{"formula": "tetragonal AgInS4Zn2", "sg": "I-42m", "xc": "SevenNet-0 (machine-learned potential)", "elastic modulus C44 [GPa]": 27.87, "ν (Hill average)": 0.346, "speed of sound (longitudinal, polycrystalline) [km s⁻¹]": 4.439, "transverse sound velocity vt of the polycrystalline aggregate [km s⁻¹]": 2.155, "Debye temperature from elastic constants [K]": 254.9}
{"formula": "rhombohedral AlN5Sc2Y2", "sg": "R3m", "xc": "MACE-MPA-0 (machine-learned potential)", "elastic modulus C44 [GPa]": 119.7, "ν (Hill average)": 0.237, "speed of sound (longitudinal, polycrystalline) [km s⁻¹]": 8.298, "transverse sound velocity vt of the polycrystalline aggregate [km s⁻¹]": 4.870, "Debye temperature from elastic constants [K]": 698.5}
{"formula": "rhombohedral CsPt2Te3", "sg": "R-3m", "xc": "PET-OMat-S+D3(BJ) (machine-learned potential)", "elastic modulus C44 [GPa]": 8.92, "ν (Hill average)": 0.272, "speed of sound (longitudinal, polycrystalline) [km s⁻¹]": 2.317, "transverse sound velocity vt of the polycrystalline aggregate [km s⁻¹]": 1.296, "Debye temperature from elastic constants [K]": 135.2}
{"formula": "rhombohedral Cd5Hg2S6Te", "sg": "R3m", "xc": "Stillinger-Weber (force field)", "elastic modulus C44 [GPa]": 28.73, "ν (Hill average)": 0.279, "speed of sound (longitudinal, polycrystalline) [km s⁻¹]": 4.209, "transverse sound velocity vt of the polycrystalline aggregate [km s⁻¹]": 2.329, "Debye temperature from elastic constants [K]": 260.6}
{"formula": "rhombohedral CsO3Pd2", "sg": "R-3m", "xc": "MACE-MPA-0 (machine-learned potential)", "elastic modulus C44 [GPa]": 11.85, "ν (Hill average)": 0.338, "speed of sound (longitudinal, polycrystalline) [km s⁻¹]": 3.698, "transverse sound velocity vt of the polycrystalline aggregate [km s⁻¹]": 1.829, "Debye temperature from elastic constants [K]": 227.3}
{"formula": "rhombohedral BaMgS2", "sg": "R-3m", "xc": "MACE-MPA-0 (machine-learned potential)", "elastic modulus C44 [GPa]": 28.80, "ν (Hill average)": 0.329, "speed of sound (longitudinal, polycrystalline) [km s⁻¹]": 4.633, "transverse sound velocity vt of the polycrystalline aggregate [km s⁻¹]": 2.341, "Debye temperature from elastic constants [K]": 266.3}
{"formula": "hexagonal AgAlCu2", "sg": "P-6m2", "xc": "EAM (force field)", "elastic modulus C44 [GPa]": 23.43, "ν (Hill average)": 0.378, "speed of sound (longitudinal, polycrystalline) [km s⁻¹]": 4.367, "transverse sound velocity vt of the polycrystalline aggregate [km s⁻¹]": 1.937, "Debye temperature from elastic constants [K]": 266.1}
{"formula": "hexagonal FePd", "sg": "P-6m2", "xc": "SevenNet-0 (machine-learned potential)", "elastic modulus C44 [GPa]": 44.77, "ν (Hill average)": 0.337, "speed of sound (longitudinal, polycrystalline) [km s⁻¹]": 4.400, "transverse sound velocity vt of the polycrystalline aggregate [km s⁻¹]": 2.183, "Debye temperature from elastic constants [K]": 302.4}
{"formula": "rhombohedral AlIn3N3Sb", "sg": "R3m", "xc": "MACE-MPA-0 (machine-learned potential)", "elastic modulus C44 [GPa]": 34.75}
{"formula": "B1 CZr", "xc": "DFT (PBE)", "elastic modulus C44 [GPa]": 153.5, "ν (Hill average)": 0.205, "speed of sound (longitudinal, polycrystalline) [km s⁻¹]": 8.198, "transverse sound velocity vt of the polycrystalline aggregate [km s⁻¹]": 4.995, "Debye temperature from elastic constants [K]": 697.2, "lab value": "C44 160 GPa (roughly, at room temperature, from phonon dispersion curves), Poisson's ratio 0.19 (cubic), longitudinal speed of sound 8.24 km/s (298 K), Debye temperature 690 K (NaCl type, from elastic constants)"}
{"formula": "tetragonal Br2ClCsPb", "sg": "P4/mmm", "xc": "PET-OMAD-S (machine-learned potential)", "elastic modulus C44 [GPa]": 3.39}
{"formula": "trigonal Ga3InTe4", "sg": "P3m1", "xc": "PET-MAD-S 1.6+D3(BJ) (machine-learned potential)", "elastic modulus C44 [GPa]": 10.10, "ν (Hill average)": 0.228}